First-principles data

cubic Rb₂Se, at 2 gigapascals by PBEsol => cell volume per atom 37.9 Å³/atom; vs experiment: Rb2Se (Fm-3m) at ambient pressure: volume 42.97 Å³/atom (diffraction)
CoNi₂Si₆ (space group I4/mmm, No. 139), at 6 gigapascals by CHGNet 0.3.0 (machine-learned potential) => cell volume per atom 12.6 Å³/atom